Computed values

According to GLLB-SC, rock-salt MgS in Fm-3m has an electron effective mass of 0.39 electron masses.

At the PBEsol level, GaAl2Sb2As in #156 shows a volume of 27.1 Å³ per atom.

At the LDA+U+SOC level, half-Heusler titanium cobalt antimonide (pressure: 4 GPa) shows a lowest optical phonon at the zone centre (negative if imaginary) of 255.1 cm⁻¹.

According to r²SCAN, BaB2MnO6 in #167 has a magnetic moment of 0.30 μB per atom.

According to PET-OMat-S (machine-learned potential), Mo6PtAl in #200 has a bulk modulus of 217 GPa.

According to PBEsol0, LaCuNCl in #160 has a calculated smallest direct gap of 4.110 eV.

At the PBE+D3(BJ) level, Zr3S2Se4 in #12 shows a mean distance from the Zr site to its 6 nearest neighbours of 2.642 Å.

Experiment gives unstrained MoTe2 (P63/mmc) a volume of 24.96 Å³/atom (diffraction). According to LDA, MoTe2 in P21/m (-0.8% biaxial strain in the (001) plane) has a volume of 24.8 Å³ per atom.

Measurements on Lu2Ti2O7 (Fd-3m) find a density of 7290 kg/m³ and a = 10.026 Å (X-ray diffraction). At the r²SCAN level, pyrochlore Lu2Ti2O7 in Fd-3m shows a density of 7.410 g/cm³, a mean distance to the nearest neighbour of 2.008 Å, a lattice constant a of 9.999 Å and a mean distance from the Ti site to its 6 nearest neighbours of 1.949 Å.

According to r²SCAN, NbTiN2 in #123 (constrained to the HfTiN2 lattice) has a bulk modulus of 250 GPa.

According to PBE+U, Mg6Eu2YNi9 in #191 has a volume of 17.1 Å³ per atom.

At the PBE level, an ultrathin sheet of Hf2TiS3Se3 shows a lattice constant a of 6.299 Å, a mean distance to the nearest neighbour of 2.522 Å, a height between the outermost atoms of 2.992 Å, a shortest distance from Ti to its first shell of neighbours of 2.474 Å and a longest distance from Ti to its first shell of neighbours of 2.584 Å.